Simulation summary

At the PBEsol level, NbMn2Ga in Fm-3m shows an atomic volume of 12.9 Å³/atom.
At the PET-OMAD-S (machine-learned potential) level, NiSrF₆ in R3̄ shows an atomic volume of 13.7 Å³/atom. As measured, NiSrF6 (R-3m) has a volume of 12.02 Å³/atom (diffraction).
According to MACE-MPA-0 (machine-learned potential), VSe in P6₃/mmc (+1.2% biaxial strain in the (10-10) plane) (remark: not the ground state) has an atomic volume of 18.0 Å³/atom. Experimentally, unstrained VSe (P63/mmc) has a volume of 16.59 Å³/atom (diffraction).
At the r²SCAN+D3(BJ) level, alpha-nitrogen (N) (remark: doubtful) shows an atomic volume of 21.5 Å³/atom.
According to PBEsol, ZnCu4In in F-43m has an atomic volume of 13.6 Å³/atom.
At the PBEsol level, TaNbCo3Cu in R3m shows an atomic volume of 12.4 Å³/atom.
At the r2SCAN level, Hg₃MgSe₄ in Pc (-1% uniaxial strain along [001]) shows an atomic volume of 28.7 Å³/atom.
According to PBEsol, Rh₂SrBa₃O₉ in P3̄m1 has an atomic volume of 15.4 Å³/atom.
At the r2SCAN level, Hf₄Ba₅O₁₃ in I4/mmm shows an atomic volume of 15.1 Å³/atom.
At the r2SCAN level, Ca₂H₃Br in P3̄m1 shows an atomic volume of 15.1 Å³/atom.
At the HSE06 level, BiLi₂TlCl₆ in R3̄ shows an atomic volume of 29.7 Å³/atom.
At the rVV10 level, WNb₄Se₁₀ in R3m shows an atomic volume of 22.5 Å³/atom.
According to PET-OMat-S (machine-learned potential), Co2NiGa in P4/mmm has an atomic volume of 11.6 Å³/atom.
According to PBEsol, Sr2CuZn2Sb3 in P63/mmc has an atomic volume of 26.0 Å³/atom.
At the HSE03 level, RuVTi₂N₄ in P6̄m2 shows an atomic volume of 9.3 Å³/atom.
According to PET-OMAD-S (machine-learned potential), NaScO2 in P63/mmc has an atomic volume of 11.7 Å³/atom. In experiments on NaScO2 (R-3m), the volume is 11.77 Å³/atom (diffraction).